First-principles data

compound; space group; case; theory; result; measured
K4(CO3)2·3H2O; C2/c; (0 4 1) surface; r²SCAN; E_surf 0.33 J/m^2; -
ScZrMnCo3; R3m; (10-14) surface; r²SCAN; E_surf 2.18 J/m^2; -
YbCsS2; P63/mmc; -; r2SCAN+rVV10; formation energy from the elements -1.94 eV atom⁻¹; -
LaRuGe; P4/nmm; -; r2SCAN+rVV10; mean atomic volume 21.8 Å^3/atom; -
inverse spinel dizinc stannate; Imma; (0 0 1) surface; r²SCAN; E_surf 1.39 J/m^2; -
Ba2CuGe2O7; P-421m; -; r²SCAN; "maximum on-site magnetic moment 0.68 Bohr magnetons; μ0M 0.00 T; energy of the lowest non-ferromagnetic order relative to the ferromagnetic state -3 meV per magnetic atom"; -
iron monoaluminide; P4/mmm; (1 1 0) surface; RPBE; RPBE adsorption energy of N -0.15 eV; -
Ru3Sr2O10; C2/m; (1 1 0) surface; r2SCAN+rVV10; E_surf 0.82 J/m^2; -
InCo2Zr2; P4/mbm; -; r²SCAN; "mass per unit volume 7.91 g/cm^3; signed distance to the hull of all other phases (positive above) 0 meV per atom; cohesive energy 4.98 eV atom⁻¹; total density of states (TDOS) at EF 0.73 per eV per atom"; -
Ni6Ca2P3; P-62m; -; r²SCAN; formation energy from the elements -0.70 eV atom⁻¹; -
Nb3SiC; Cmcm; (1 3 1) surface; r²SCAN; E_surf 2.39 J/m^2; -
TiHf2Si2; P4/mbm; (1 1 0) surface; r²SCAN; E_surf 2.46 J/m^2; -
Ni3Si; Pm-3m; (111) surface; RPBE; "RPBE adsorption energy of H -0.77 eV; ΔE_ads(OH) at the RPBE level 0.08 eV; RPBE adsorption energy difference ΔE_H − ΔE_OH -0.84 eV"; -
lead metagermanate; R-3; -; r²SCAN; mean atomic volume 17.1 Å^3/atom; volume 17.08 Å³/atom (293 K, diffraction)
CdHg3Se4; Pmn21; H_i center; r2SCAN, against HSE06's band edges; E_f(H_i⁺, EF = E_VBM) 0.54 eV; -
lithium niobate-type zinc metagermanate; -; (10-17) surface; r²SCAN; E_surf 1.33 J/m^2; -